Calculated properties

Task: estimate the GW (G₀W₀@r²SCAN) result for CaZrGeO₅ [P-1, #2].
Answer: calculated smallest direct gap 6.50 eV, quasi-particle pole strength at the valence band top 0.77, renormalisation factor Z at the conduction-band minimum 0.83, bandgap calculated with spin–orbit coupling (SOC) 6.44 eV and calculated minimum vertical band gap in the presence of SOC 6.49 eV

Q: What does HSE06 hybrid DFT give for InCmCl₆ [C2, #5]?
A: The calculated smallest direct gap is 4.64 eV and the bandgap calculated with spin–orbit coupling (SOC) is 4.34 eV.

Q: What does GW (G₀W₀@r²SCAN) give for C₆H₁₀N₄O₈S₂Zn [P-1, #2]?
A: The calculated smallest direct gap is 7.89 eV, the quasi-particle pole strength at the valence band top is 0.81, the renormalisation factor Z at the conduction-band minimum is 0.82, the bandgap calculated with spin–orbit coupling (SOC) is 7.88 eV and the calculated minimum vertical band gap in the presence of SOC is 7.89 eV.

Q: What does HSE06 hybrid DFT give for Mn₂Ga₂S₅ [P-3m1, #164]?
A: The calculated smallest direct gap is 1.79 eV.
Measurements on it find a smallest direct gap of 1.92 eV (powder, diffuse reflectance).

Task: estimate the HSE06 hybrid DFT result for SrCuScTeS₂ [Cmcm, #63].
Answer: calculated smallest direct gap 1.03 eV, bandgap calculated with spin–orbit coupling (SOC) 0.95 eV and calculated minimum vertical band gap in the presence of SOC 0.96 eV

Q: What does HSE06 hybrid DFT give for CsNiAsF₆ [C2, #5]?
A: The calculated smallest direct gap is 5.18 eV.

Q: What does r2SCAN meta-GGA give for Rb₂Cd₂TeO₆ [C2/m, #12]?
A: The calculated smallest direct gap is 2.32 eV and the bandgap calculated with spin–orbit coupling (SOC) is 2.29 eV.

Task: estimate the HSE06 hybrid DFT result for KAgGaF₆ [C2, #5].
Answer: calculated smallest direct gap 2.78 eV

Q: What does HSE06 hybrid DFT give for Ba2ScAsO6 [Fm-3m]?
A: The calculated smallest direct gap is 4.69 eV and the bandgap calculated with spin–orbit coupling (SOC) is 4.63 eV.

Q: What does HSE06 hybrid DFT give for RbNiIrCl₆ [P312, #149]?
A: The calculated smallest direct gap is 3.68 eV and the bandgap calculated with spin–orbit coupling (SOC) is 3.41 eV.

Q: What does HSE06 hybrid DFT give for C16H10I2O2 [C2/c]?
A: The calculated smallest direct gap is 3.17 eV, the bandgap calculated with spin–orbit coupling (SOC) is 3.08 eV and the calculated minimum vertical band gap in the presence of SOC is 3.08 eV.

Q: What does HSE06 hybrid DFT give for GaTiI₄ [C2/m, #12]?
A: The calculated smallest direct gap is 1.07 eV and the bandgap calculated with spin–orbit coupling (SOC) is 0.74 eV.

Task: estimate the HSE06 hybrid DFT result for C10H11N3O3 [P-1].
Answer: calculated smallest direct gap 3.34 eV and bandgap calculated with spin–orbit coupling (SOC) 3.24 eV

Task: estimate the HSE06 hybrid DFT result for PrScTeO₆ [P-31c, #163] (remark: 4f levels left out).
Answer: calculated smallest direct gap 5.33 eV, bandgap calculated with spin–orbit coupling (SOC) 5.26 eV and calculated minimum vertical band gap in the presence of SOC 5.33 eV

Q: What does HSE06 hybrid DFT give for K3PuSb2Te6 [C2/m]?
A: The calculated smallest direct gap is 1.97 eV.

Task: estimate the HSE06 hybrid DFT result for Tm2NpN4 [Pbam] (remark: 4f levels left out).
Answer: calculated smallest direct gap 2.63 eV